{"formula": "hexagonal ReB2", "sg": "P63/mmc", "case": "+2% uniaxial strain along [1-100]", "xc": "DFT (PBEsol)", "average transverse strain [%]": -0.331}
{"formula": "In8 S3 Se4 Te1", "sg": "P3m1, trigonal", "case": "-2% uniaxial strain along [1-100]", "xc": "r2SCAN+D3(BJ)", "average transverse strain [%]": 0.543}
{"formula": "Bi2 Na2 S3 Se1", "sg": "Imm2, orthorhombic", "xc": "DFT-LDA", "enthalpy of formation [eV per atom]": -0.90}
{"formula": "Ge6 Si5 Sn1", "sg": "Pm, monoclinic", "xc": "DFT-LDA", "remark": "doubtful: it includes the strain energy of another functional's geometry", "enthalpy of formation [eV per atom]": 0.06}
{"formula": "C3 Si1", "sg": "P3m1, trigonal", "case": "+2.4% shear strain between [0001] and [1-100]", "xc": "DFT (PBEsol)", "energy relative to the unstrained structure [meV atom⁻¹]": 2.929, "stress in shear [GPa]": 4.856}
{"formula": "Cl3 Y1", "sg": "Pm-3m, cubic", "xc": "PET-OMat-S (machine-learned potential)", "polycrystalline shear modulus in the Voigt-Reuss-Hill approximation [GPa]": 16.58, "E_Hill [GPa]": 43.11, "elastic stiffness coefficient c11 [GPa]": 95.55, "elastic stiffness coefficient c12 [GPa]": 6.13, "elastic stiffness coefficient c44 [GPa]": 7.26}
{"formula": "α-Pt2Si", "case": "+1% uniaxial strain along [001]", "xc": "DFT-LDA", "atomic volume [A^3/atom]": 15.1, "experimental value": "unstrained Pt2Si (I4/mmm): volume 15.49 Å³/atom (diffraction)"}
{"formula": "Bi1 Ge2 Sb1 Te5", "sg": "R3m, rhombohedral", "xc": "vdW-DF-cx", "atomic volume [A^3/atom]": 31.6}
{"formula": "Nb1 P3 Ta2", "sg": "P-62m, hexagonal", "xc": "DFT (PBEsol)", "atomic volume [A^3/atom]": 17.5}
{"formula": "Co2 Ni3 Si10", "sg": "R-3m, rhombohedral", "xc": "DFT (PBEsol)", "atomic volume [A^3/atom]": 12.7}
{"formula": "C16 Zr2Ni", "sg": "I4/mcm", "case": "+1.6% biaxial strain in the (001) plane, other dimensions held", "xc": "EAM (force field)", "energy relative to the unstrained structure [meV atom⁻¹]": 7.271, "avg. in-plane stress (+ = tension) [GPa]": 3.925}
{"formula": "Mo1 Nb1 S8 W2", "sg": "P3m1, trigonal", "xc": "r2SCAN+D3(BJ)", "atomic volume [A^3/atom]": 18.2}
{"formula": "Ge1 Si1 Ti1", "sg": "Fdd2, orthorhombic", "case": "at 3 GPa", "xc": "DFT (PBE)", "atomic volume [A^3/atom]": 14.8}
{"formula": "simple cubic Si", "case": "at 2.5 GPa", "xc": "PW91", "density of electronic states g(E) within roughly 0.2 eV on either side of the Fermi level [states/eV per atom]": 0.424, "average Fermi velocity [10⁵ m/s]": 13.10}
{"formula": "ZrSiC2", "sg": "P3m1", "xc": "r2SCAN meta-GGA", "calculated minimum direct band gap [eV]": 1.026}
{"formula": "Ge2 N4 Si1", "sg": "Cc, monoclinic", "xc": "SevenNet-0 (machine-learned potential)", "atomic volume [A^3/atom]": 10.9}
{"formula": "FeRhNi2", "sg": "P3m1", "xc": "DFT (PBE)", "remark": "doubtful", "density of electronic states g(E) within roughly 0.2 eV on either side of the Fermi level [states/eV per atom]": 1.463, "unscreened plasma frequency along c [eV]": 3.987}
{"formula": "Ag1 K5 Te3", "sg": "P-62m, hexagonal", "xc": "r2SCAN meta-GGA", "atomic volume [A^3/atom]": 43.9}
{"formula": "C6 Si5 Sn1", "sg": "P3m1, trigonal", "case": "+2.4% uniaxial strain along [0001]", "xc": "DFT-LDA", "effective mass of electrons [m_e]": 0.44}
{"formula": "In2GaAlP4", "sg": "P-4m2", "xc": "DFT (PBE)", "atomic volume [A^3/atom]": 23.5}
{"formula": "NaAgTe", "sg": "P4/nmm", "xc": "r2SCAN meta-GGA", "enthalpy of formation [eV per atom]": -0.66}
{"formula": "Sr2ZrSnO6", "sg": "P4/mmm", "xc": "r2SCAN meta-GGA", "remark": "doubtful: it includes the strain energy of another functional's geometry", "enthalpy of formation [eV per atom]": -3.05}
{"formula": "O2 Pb1 S1 Sn1", "sg": "P4/mmm, tetragonal", "xc": "SevenNet-0 (machine-learned potential)", "lowest zone-center optical phonon frequency (negative if imaginary) [cm-1]": -136.5}
{"formula": "Cs2 F6 In1 Sc1", "sg": "Fm-3m, cubic", "xc": "PET-MAD-S 1.6 (machine-learned potential)", "atomic volume [A^3/atom]": 20.3}
{"formula": "Na2 O3 Zn2", "sg": "P2_1/c, monoclinic", "case": "-3.6% biaxial strain in the (100) plane", "xc": "CHGNet 0.3.0 (machine-learned potential)", "energy relative to the unstrained structure [meV atom⁻¹]": 10.41, "avg. in-plane stress (+ = tension) [GPa]": -3.633}
{"formula": "SiO2", "sg": "P6222", "xc": "PBE+D3", "atomic volume [A^3/atom]": 13.8, "experimental value": "volume 13.23 Å³/atom (diffraction)"}
{"formula": "Ca1 Hf2 O6 Sr1", "sg": "P4/mmm, tetragonal", "case": "at 6 GPa", "xc": "MACE-MPA-0 (machine-learned potential)", "atomic volume [A^3/atom]": 13.5}
{"formula": "Al1 As1 Ga1 Sb1", "sg": "Pmm2, orthorhombic", "xc": "PBE+D3", "remark": "doubtful: the gap is so narrow that the bands may be crossed or inverted", "calculated Eg [eV]": 0.13}
{"formula": "K3 Nb1 O9 Ta2", "sg": "P4/mmm, tetragonal", "case": "+2% biaxial strain in the (110) plane", "xc": "DFT (PBEsol)", "calculated Eg [eV]": 1.49}
{"formula": "La1 Na1 O6 Ti2", "sg": "P4/mmm, tetragonal", "xc": "MACE-MPA-0 (machine-learned potential)", "atomic volume [A^3/atom]": 12.0}
{"formula": "C1 Li1 Ni3", "sg": "Pm-3m, cubic", "xc": "DFT (PBE)", "net spin moment [μB per atom]": 0.13}
{"formula": "HfZr2SiO8", "sg": "Pmm2", "xc": "AM05", "reciprocal of the direction-averaged inverse hole effective mass [m_e]": 1.461}